Simulation summary

BaCdF4 (Cmcm) was studied in HSE06+BSE, where its binding energy E_bind of the lowest momentum-direct exciton equals 1.204 eV, its spectral position of the lowest-energy bright exciton equals 4.589 eV and its RI at 589 nm (incl. excitons) equals 1.577.
Within GGA-PBEsol, ScAl2N3 (I-4m2) is found to have a cell volume per atom of 11.6 Å3/atom.
Within r²SCAN, Al3P2Sb (P3m1) is found to have a calculated lowest direct band-gap energy E_dir of 1.181 eV.
Within HSE, WMo2 (P-1) is found to have a frequency of the lowest Γ-point optical mode (negative values denote imaginary frequencies) of 125.2 cm^-1.
Within r²SCAN, MgLu3O (Pmmm) is found to have a formation energy from the elements of -1.18 eV per atom.
Within r²SCAN, ordered Sn0.875Si0.125 (I-42m) is found to have a formation energy from the elements of 0.22 eV per atom.
Within HSE, Ga2AlPAs2 (I-4m2) (remark: doubtful: it includes the strain energy of another functional's geometry) is found to have a formation energy from the elements of -0.53 eV per atom.
Within optPBE-vdW, SrPbCu2O2Se2 (P3m1) is found to have a formation energy from the elements of -1.08 eV per atom.
Ir4SbAs3Te4 (Cm) was studied in r²SCAN, where its cell volume per atom equals 21.3 Å3/atom.
CsRbTlInTe2 (Pm) was studied in GGA-PBEsol, where its orientationally averaged effective hole mass (harmonic average) equals 0.808 m0, its polycrystalline shear modulus in the Voigt-Reuss-Hill approximation equals 5.94 GPa, its E_Hill equals 15.66 GPa, its maximum zone-centre vibrational frequency of the computational cell equals 127.2 cm^-1, its energy relative to the composition-weighted average of Cs2TlInTe2 and Rb2TlInTe2 in their Pm forms equals -1.214 meV atom⁻¹ and its isotropic Poisson ratio (VRH) equals 0.317.
Within SevenNet-0 (machine-learned potential), ordered HgSn0.5Si0.5As2 (I-4) is found to have a frequency of the lowest Γ-point optical mode (negative values denote imaginary frequencies) of 24.78 cm^-1.
ordered Mg0.375Hg0.625S0.625Te0.375 (P3m1) was studied in GGA-PBEsol, where its bulk modulus B equals 49 GPa.
TiPd3Si8 (Pm-3m) was studied in GGA-PBEsol, where its cell volume per atom equals 16.2 Å3/atom.
MoPt2-type WPt2 (+3% biaxial strain parallel to (001)) was studied in GGA-PBEsol, where its cell volume per atom equals 15.6 Å3/atom.
Within GGA-PBEsol, Ru2NiAl3 (P4/mmm) is found to have a DOS within ~0.2 eV of E_F of 0.588 states/eV per atom, a polarization-averaged intraband plasma energy of 5.392 eV, an unscreened plasma energy in the basal plane of 5.829 eV, a Drude plasma energy ħω_p along the c axis of 4.389 eV, an orientation-averaged ρλ product of 9.589 10⁻¹⁶ Ω m² and an in-plane ρλ product of 8.041 10⁻¹⁶ Ω m².
Within PET-OMAD-S+D3(BJ) (machine-learned potential), Sn4HfS4Se6 (P3m1) (keeping the Sn4GeS4Se6 lattice) (remark: doubtful: it relaxed to a cell whose proportions differ from the given one's by over 8%; without LO-TO splitting) is found to have a highest Γ-point phonon frequency of 328 cm^-1.
Within LDA, Y3ScPt4Sb4 (P-43m) is found to have a transverse elastic wave velocity in the polycrystal of 2.395 km s⁻¹ and an elastic-constant Debye temperature T_D of 284.0 K.
Within PET-MAD-S 1.6 (machine-learned potential), RbAgSiF6 (P312) is found to have an elastic stiffness c44 of 11.75 GPa, an isotropic Poisson ratio (VRH) of 0.379, a longitudinal wave velocity of the polycrystalline aggregate of 3.233 km s⁻¹, a transverse elastic wave velocity in the polycrystal of 1.429 km s⁻¹ and an elastic-constant Debye temperature T_D of 185.9 K.
ZrAgAl2 (P4/mmm) was studied in r²SCAN, where its cell volume per atom equals 17.6 Å3/atom.
Sr2BeN2 (I4/mmm) was studied in r²SCAN+D4, where its static dielectric constant ε_0 equals 15.6.
Ca2HgF6 (Immm) was studied in PET-MAD-S 1.6 (machine-learned potential) (remark: without LO-TO splitting), where its highest Γ-point phonon frequency equals 373 cm^-1.
ordered InP0.8Sb0.2 (Imm2) was studied in PET-OMAD-S (machine-learned potential), where its formation energy from the elements equals -0.16 eV per atom.
Within LDA, CsScS2 (R-3m) is found to have an electron band mass of 0.46 m0.
ordered In0.75Ga0.125Al0.125P (R3m) was studied in PET-OMAD-S (machine-learned potential), where its bulk modulus B equals 69 GPa.
Cs4ZnP2 (R-3m) (biaxially strained by +1.6% in the (0001) plane, cell otherwise fixed) was studied in GGA-PBEsol (remark: doubtful), where its static dielectric constant ε_0 equals 9.9.
Within vdW-DF, 4H-ZnS (P63mc) (-1% strain applied along the [0001] axis) is found to have a cell volume per atom of 20.9 Å3/atom. In experiments on unstrained ZnS (4-layer polytype, P63mc), the volume is 19.81 Å³/atom (diffraction).
TiNiSi4 (R-3m) (+1.5% uniaxial strain along [11-20]) was studied in HSE, where its cell volume per atom equals 14.5 Å3/atom.
Within r²SCAN, TaIrCoAl (R3m) (-2% biaxial strain parallel to (110)) is found to have a unit-cell edge length a of 4.280 angstrom, a unit cell dimension c of 10.63 angstrom, a density of 13.65 g/cm3, a ⟨d_NN⟩ of 2.592 angstrom, a shortest center-to-vertex distance in the Ir coordination polyhedron of 2.597 angstrom and a distance from iridium to the furthest atom in its first coordination sphere of 2.661 angstrom.
Mg2Pd2Sn (Immm) was studied in HSE, where its cell volume per atom equals 18.8 Å3/atom.
FeCo4Pd (P3m1) (keeping the FeCo4Ni lattice) was studied in r²SCAN, where its DOS within ~0.2 eV of E_F equals 0.786 states/eV per atom, its spin polarization around the Fermi energy equals -65.78 % and its maximum local spin moment equals 2.772 μ_B.
BiSb3P4O4 (P1) was studied in r²SCAN+D3(BJ), where its density equals 5.142 g/cm3, its ⟨d_NN⟩ equals 1.934 angstrom, its unit-cell edge length a equals 5.397 angstrom, its unit cell dimension b equals 6.426 angstrom, its unit cell dimension c equals 7.588 angstrom and its mean distance between the O site and its first-shell neighbors equals 1.533 angstrom.
Within rigid-ion Morse (force field), Mg5Zn2O7 (I4/mmm) is found to have a polycrystalline shear modulus in the Voigt-Reuss-Hill approximation of 103.9 GPa, an E_Hill of 259.8 GPa, an elastic stiffness c11 of 314.8 GPa, an elastic stiffness c12 of 94.92 GPa, an elastic stiffness c13 of 110.0 GPa and an elastic stiffness c33 of 302.8 GPa.